DFT results

Te1 Zr1 in P6̄m2, hexagonal by PBE → cell volume per atom 24.3 Å3/atom; vs experimental value: volume = 23.63 Å³/atom (diffraction)
Pd1 Pt1 S1 Se3 in P2₁, monoclinic, neutral point defect Sᵢ, 24 atoms/cell by rev-vdW-DF2 → largest atomic shift in the host crystal 0.982 Å
ordered LaIn₀.₅Ga₀.₅O₃ in R3̄, rhombohedral by PBEsol (remark: doubtful: the cell and its end members may not have kept one structure) → energy of mixing ΔE_mix (reference states: LaGaO₃ and LaInO₃, both in space group R3̄c) 9.935 meV per atom
Fe2P-type Pt₂Ge by r2SCAN → cell volume per atom 15.5 Å3/atom
Ca1 F2 Hf1 O2 in R3m, rhombohedral, neutral point defect V_Ca, 24 atoms/cell by PBE → net μ_spin per cell 2 μB, largest on-site spin moment 0.391 μB
Mg1 S1 in P6₃mc, hexagonal by PBE0 → calculated largest gap near E_F 5.231 eV, calculated electronic gap between occupied and empty levels 5.231 eV
ordered In₀.₅Al₀.₅N in P3m1, trigonal, point defect Cd_Al, site fraction 1/9 by rSCAN → calculated largest gap near E_F 1.395 eV, calculated electronic gap between occupied and empty levels 0.000 eV; vs experimental value: In0.5Al0.5N (alloy, wurtzite, P63mc): optical gap = 2.56 eV (film, sputtered on sapphire, degenerate n-type 10^20-10^21 cm-3, Burstein-Moss shifted)
C1 Ge4 Si5 (100) surface in Imm2, orthorhombic, film thickness 7.5 Å by PBEsol0 → calculated energy gap 0.86 eV
Hf1 Si1 Te1 (100) surface in P4/nmm, tetragonal, film thickness 9.1 Å by r2SCAN → vacuum work function 4.27 eV
Al3 As1 P1 Sb1 in Cm, monoclinic by r2SCAN → mean nearest-neighbour (NN) distance of arsenic for a coordination number of 4 2.491 Å, mean nearest-neighbour (NN) distance of antimony for a coordination number of 4 2.611 Å
ordered AlAs₀.₅Sb₀.₅ in R3m, rhombohedral by PBEsol → cell volume per atom 26.0 Å3/atom
C1 Li1 (100) surface in Immm, orthorhombic, film thickness 5.4 Å by PET-OMAD-S (machine-learned potential) → surface energy γ 0.56 J m⁻²
ordered Ge₀.₄Si₀.₆ in R3m, rhombohedral by GFN1-xTB (tight binding) → calculated largest gap near E_F 0.369 eV, calculated electronic gap between occupied and empty levels 0.369 eV
ordered LiZnP₀.₅As₀.₅ in R3m, rhombohedral, neutral point defect V_Li (10-fold site), in-plane biaxial strain of +1.2%, (0001) orientation (pseudocubic {111}), 24-atom simulation cell by PBE (remark: doubtful) → net μ_spin per cell 0.263 μB, largest on-site spin moment 0.019 μB
Hf1 S5 Se1 Sn2 in Cm, monoclinic, two-dimensional crystal, 2-layer-thick film by PBE+D3(BJ) → average nearest-neighbour interatomic distance 2.569 Å, geometric thickness (center to center of the outermost atoms) 9.070 Å, average layer spacing d_avg 5.916 Å
Mo1 Nb1 S4, two-dimensional crystal by PBE → vacuum work function 5.99 eV
WMoO6 in Pmc21, sheet, 2 layers by PBE (remark: doubtful) → CBM depth below vacuum 8.27 eV
Cd2 Mg1 S3 in P6₃mc, hexagonal, point defect Hg_Cd (site 2 of 2), site fraction 1/12 by r2SCAN → length of lattice vector a 4.118 Å, unit-cell parameter c 20.05 Å, mean dopant–neighbour distance over the 4 closest atoms 2.563 Å, volume change per atom 0.146 %
Ge1 N4 Si2 in Pm, monoclinic, point defect C_N (site 3 of 8), dopant: C, 6.25% by HSE06@PBE → calculated largest gap near E_F 2.358 eV, calculated electronic gap between occupied and empty levels 1.867 eV, net μ_spin per cell 1 μB, largest on-site spin moment 0.227 μB
L1₁-ordered PtCu (101̄0) surface, film thickness 5.5 Å by PBE → average nearest-neighbour interatomic distance 2.594 Å, z_max − z_min of the slab's atomic positions 4.582 Å, minimum interatomic distance 2.556 Å
ordered Hf₀.₄Ti₀.₆N in R3̄m, rhombohedral, point defect C_N (next to 3 Hf and 3 Ti), dopant: C, 20% by PBE → length of lattice vector a 3.117 Å, unit-cell parameter c 37.83 Å, mean dopant–neighbour distance over the 6 closest atoms 2.200 Å, volume change per atom 1.470 %
ordered AgBr₀.₇₅Cl₀.₂₅ in Pm3̄m, cubic by PBEsol → energy of mixing ΔE_mix (reference states: AgBr and AgCl, both in space group Fm3̄m) 4.442 meV per atom
bromellite (BeO), (112̄0)-oriented surface, film thickness 13.5 Å by PW91 → CBM depth below vacuum 1.36 eV; vs experimental value: BeO (P63mc): electron affinity = 1.5 eV
C5 Hf2 W1 Zr2 in R3̄m, rhombohedral, point defect N_C (next to 6 Zr), dopant: N, 20% by PBE → length of lattice vector a 3.250 Å, unit-cell parameter c 39.61 Å, mean dopant–neighbour distance over the 6 closest atoms 2.325 Å, volume change per atom -1.410 %